DFT results

When Pb2ZrRuO6 (R3m) is calculated with SevenNet-0 (machine-learned potential), the cell volume per atom is 13.9 Å^3/atom. We ran PET-OMat-S (machine-learned potential) on Ga2Al2N3P (P3m1) and found that its cell volume per atom is 13.1 Å^3/atom. We ran MACE-MPA-0 (machine-learned potential) on hexagonal WSi2 (P6222) and found that its cell volume per atom is 13.4 Å^3/atom. When WSi2 (I4/mmm) is measured, the volume is 13.48 Å³/atom (diffraction). When CoZnO2 (R-3m) (started as C2/m) is calculated with rigid-ion Morse (force field), the cell volume per atom is 9.3 Å^3/atom. When AuAg7InSn (Pm) is calculated with SevenNet-0 (machine-learned potential), the cell volume per atom is 19.5 Å^3/atom. When Hf4PtSi3 (Pm) is calculated with PET-OMat-S (machine-learned potential), the cell volume per atom is 17.9 Å^3/atom. We ran PET-OMat-S (machine-learned potential) on HfZr2TiO8 (I-4) and found that its cell volume per atom is 11.2 Å^3/atom. When Si4CGe3 (Amm2) (+3% uniaxial strain along [100]) is calculated with GGA-PBEsol, the cell volume per atom is 18.5 Å^3/atom. We ran revPBE on R8 Ge (R-3) and found that its cell volume per atom is 22.3 Å^3/atom. As measured, Ge (Fd-3m) has a volume of 22.64 Å³/atom (298 K, diffraction). We ran GFN1-xTB (tight binding) on zinc-blende GaAs (F-43m) and found that its cell volume per atom is 24.1 Å^3/atom. Experiment gives GaAs (F-43m) a volume of 22.59 Å³/atom (diffraction). When Y2Sc2InN5 (C2/m) is calculated with PET-OMAD-S (machine-learned potential), the cell volume per atom is 12.7 Å^3/atom. We ran GGA-PBE on CuGaS2 (P3m1) (-1% biaxial strain in the (10-10) plane) and found that its cell volume per atom is 19.3 Å^3/atom. Experiment gives unstrained CuGaS2 (I-42d) a volume of 18.72 Å³/atom (diffraction).